Simulation summary

Within r2SCANh, CaWO4 (calcium tungsten oxide) in I41/a (external pressure of 12 GPa) is found to have a calculated band gap of 5.35 eV.

Within revPBE0, LuScSi2O7 in C2 is found to have a calculated band gap of 7.55 eV.

Within sX-LDA, Ba2SrSO6 in Fm-3m (external pressure of 1.5 GPa) is found to have a calculated band gap of 5.43 eV.

Within N12-SX, ordered Ga0.5Al0.5P0.5As0.5 in R3m (using the InAlPAs cell parameters) is found to have a calculated band gap of 1.58 eV.

Within AM05, intermetallic Cu2Ga3 in P-3m1 (uniaxial strain ε = +1.5% along [0001]) is found to have a calculated band gap of 0.00 eV.

SnSi3 in P-6m2 (on the lattice of GeSi3) was studied in r²SCAN, where its calculated band gap equals 0.00 eV.

BiSI in P3m1 was studied in RS-DDH+SOC, where its calculated band gap equals 1.47 eV. Experiment gives BiSI (Pnma) a band gap of 1.59 eV.

Within HISS, ordered Cd0.6Hg0.4Se0.2Te0.8 in R3m is found to have a calculated band gap of 0.96 eV.

Ba2GaSi (barium gallium silicide) in Amm2 was studied in HSE, where its calculated band gap equals 0.00 eV.

Within SCAN, face-centered cubic V is found to have a calculated band gap of 0.00 eV. In the lab, V (Im-3m) shows a band gap of 0 eV (a metal, no gap).

Within LDA, Cu2SiSe2Te in Imm2 (remark: doubtful: the gap is so narrow that the bands may be crossed or inverted) is found to have a calculated band gap of 0.11 eV.

Within WC, MnRh in Pmma (remark: not the ground state; doubtful) is found to have a calculated band gap of 0.00 eV.